{"compound": "1T-ZrS2", "space_group": "P-3m1", "method": "HSE06", "calculated smallest valence-to-conduction band separation at the same k-point [eV]": 2.37, "calculated Eg (with SOC) [eV]": 1.56, "experiment": "band gap 1.7 eV (1T)"}
{"compound": "SrBe2N2", "space_group": "I4/mcm", "method": "HSE06", "calculated smallest valence-to-conduction band separation at the same k-point [eV]": 3.19, "calculated Eg (with SOC) [eV]": 3.06}